A freestanding sheet of GaS (gallium sulfide) was studied in HSE06@PBE, where its computed bandgap energy equals 3.26 eV.
Within mBJ, tetragonal GeBi<sub>2</sub>Te<sub>4</sub> [I-4m2] is found to have a computed bandgap energy of 0.00 eV. In experiments on GeBi2Te4 (R-3m), the band gap is 0.2 eV.
Pt3NiGeSi3 [Pm] was studied in MACE-MPA-0 (machine-learned potential), where its V/N equals 14.9 Å^3/atom.
A freestanding sheet of MoSSe (+1.6% uniaxial strain in its plane, at right angles to a shortest lattice vector) was studied in GFN1-xTB (tight binding), where its electron effective mass equals 0.56 m₀.
rhombohedral ordered GaAs<sub>0.5</sub>Sb<sub>0.5</sub> [R3m] (on the lattice of In2AsSb) was studied in PBE (remark: without LO-TO splitting), where its highest-frequency Γ mode without LO–TO splitting equals 178 1/cm.
Within PBEsol, rhombohedral ordered Cd<sub>0.5</sub>Zn<sub>0.5</sub>O [R3m] (-1% biaxial strain in the (0001) plane) is found to have a lowest ω<sub>opt</sub>(Γ) (< 0 if imaginary) of 52.23 1/cm.
orthorhombic Pb<sub>4</sub>SSe<sub>2</sub>Te [Pmm2] (-3% biaxial strain in the (001) plane) was studied in HSEsol, where its computed bandgap energy equals 0.63 eV.
LuOF [R-3m] was studied in PBEsol, where its density equals 9.231 g/cc, its average distance from each atom to its closest neighbor equals 2.234 Å, its cell length a equals 3.677 Å, its c-axis lattice parameter equals 19.35 Å and its average distance from the O site to its 4 nearest neighbors equals 2.315 Å. When it is measured, a = 3.718, c = 18.52 Å (rhombohedral, hexagonal axes).
orthorhombic Fe-Ni compound Fe<sub>4</sub>Ni [Fmmm] (+2% biaxial strain in the (001) plane) was studied in PBEsol, where its total magnetic moment per atom equals 1.96 μB per atom. In experiments on unstrained Fe0.8Ni0.2 (alloy), the saturation moment per atom is 2.22 μB.
Within revTPSS, hexagonal Sr [P6<sub>3</sub>/mmc] is found to have a density of electronic states g(E) within roughly 0.2 eV on either side of the Fermi level of 1.353 states/eV per atom and a ⟨v<sub>F</sub>⟩ of 2.635 10⁵ m/s.
orthorhombic Zr<sub>2</sub>TaNbN<sub>4</sub> (zirconium tantalum niobium nitride) [Pmm2] was studied in r2SCAN+rVV10, where its V/N equals 11.3 Å^3/atom.
Within r²SCAN, Zr2SiGeO8 [Pmmm] (-1.5% biaxial strain in the (010) plane) is found to have a computed bandgap energy of 2.13 eV.
hexagonal ZrZnSi (zirconium zinc silicide) [P-62m] was studied in AM05, where its density of electronic states g(E) within roughly 0.2 eV on either side of the Fermi level equals 0.309 states/eV per atom.
cubic Na<sub>2</sub>TaNbO<sub>6</sub> (sodium tantalum niobium oxide) [Fm-3m] was studied in PBEsol, where its V/N equals 12.3 Å^3/atom.
Within r2SCAN+rVV10, Sn2Ge2SSe3 [Pm] (+3% biaxial strain in the (001) plane, other dimensions held) is found to have a reciprocal of the direction-averaged inverse hole effective mass of 0.735 m₀, an energy difference ΔE with respect to the unstrained lattice of 11.58 meV per atom and a direction-averaged in-plane stress σ<sub>ip</sub> (positive for tension) of 2.290 GPa.
BaAl2TiO6 [R32] was studied in SevenNet-l3i5+D3(BJ) (machine-learned potential) (remark: without LO-TO splitting), where its highest-frequency Γ mode without LO–TO splitting equals 794 1/cm.
rhombohedral YAlO<sub>3</sub> (yttrium aluminum oxide) [R32] was studied in r²SCAN, where its c<sub>33</sub> equals 240.1 GPa, its c<sub>44</sub> equals 77.93 GPa, its VRH Poisson's ratio equals 0.311, its longitudinal sound speed in the polycrystalline material equals 7.863 km s⁻¹, its transverse elastic wave velocity in the polycrystal equals 4.120 km s⁻¹ and its θ<sub>D</sub>^el equals 610.1 K. In experiments on YAlO3 (Pnma), the longitudinal speed of sound is 8.127 km/s (isotropic value from measured K). In experiments on YAlO3 (perovskite structure, Pnma), the transverse speed of sound is 4.57 km/s (polycrystal).
trigonal ordered Sn<sub>0.5</sub>Si<sub>0.5</sub>C [P3m1] (-3% uniaxial strain along [0001], other dimensions held) was studied in r²SCAN, where its electron effective mass equals 0.39 m₀.
rhombohedral GaBAsP [R3m] (+1.5% uniaxial strain along [1-100], other dimensions held) was studied in r2SCAN+rVV10 (remark: without LO-TO splitting), where its highest-frequency Γ mode without LO–TO splitting equals 714 1/cm.
Within MACE-MPA-0 (machine-learned potential), MnAuAl4 [I422] (+1.5% uniaxial strain along [001]) is found to have an energy difference ΔE with respect to the unstrained lattice of 1.623 meV per atom and a uniaxial stress σ (positive in tension) of 2.118 GPa.
trigonal Ge<sub>3</sub>C [P-3m1] was studied in PET-OMat-S (machine-learned potential) (remark: without LO-TO splitting), where its highest-frequency Γ mode without LO–TO splitting equals 834 1/cm.
Within PBE+D2, tetragonal Na<sub>2</sub>CaNI [P4/mmm] (+3% uniaxial strain along [100]) is found to have a V/N of 22.2 Å^3/atom.
Within SevenNet-0 (machine-learned potential), Na2Li2SSe [R3m] is found to have a V/N of 21.5 Å^3/atom.
Within PBE, orthorhombic TiHf<sub>2</sub>VO<sub>8</sub> (titanium hafnium vanadium oxide) [Pmmm] (on the lattice of TiHf2NbO8) is found to have a density of electronic states g(E) within roughly 0.4 eV on either side of the Fermi level of 0.200 states/eV per atom, a spin polarization near E<sub>F</sub> of 98.95 % and a maximum local spin moment of 1.180 μB.
A freestanding sheet of HfSn<sub>3</sub>Se<sub>6</sub>S<sub>2</sub> was studied in HSE06@PBE, where its ionisation energy equals 6.57 eV.
Within rSCAN, tetragonal LaNbO<sub>4</sub> (lanthanum niobium oxide) [P-4m2] is found to have a computed lowest direct band-gap energy E<sub>dir</sub> of 2.390 eV. Experimentally, LaNbO4 (monoclinic fergusonite, C2/c) has a band gap of 4.35 eV (powder, UV-vis diffuse reflectance).
hexagonal Cd<sub>3</sub>PAs [P-6m2] was studied in PBEsol, where its cell length a equals 4.306 Å, its c-axis lattice parameter equals 7.821 Å, its density equals 5.860 g/cc and its average distance from each atom to its closest neighbor equals 2.579 Å.
Within r²SCAN, tetragonal La-Co-In-Ga compound La<sub>2</sub>CoIn<sub>5</sub>Ga<sub>5</sub> [I-4m2] (-0.5% biaxial strain in the (100) plane) is found to have a V/N of 22.8 Å^3/atom.
trigonal ScCu<sub>2</sub>InO<sub>4</sub> (scandium copper indium oxide) [P-3m1] (-1.5% biaxial strain in the (0001) plane) was studied in optB88-vdW, where its computed bandgap energy equals 0.86 eV.
monoclinic Ga<sub>5</sub>N<sub>2</sub>P<sub>2</sub>As [Cm] was studied in PBE, where its V/N equals 17.2 Å^3/atom.
Within r²SCAN, orthorhombic SrMgO<sub>2</sub> (strontium magnesium oxide) [Pnma] (remark: doubtful) is found to have a reciprocal of the direction-averaged inverse hole effective mass of 1.294 m₀.
Within MEAM (force field), 33R-SiC (+1.5% uniaxial strain along [11-20]) is found to have a V/N of 10.4 Å^3/atom. Measurements on unstrained SiC (P3m1) find a volume of 10.34 Å³/atom (diffraction).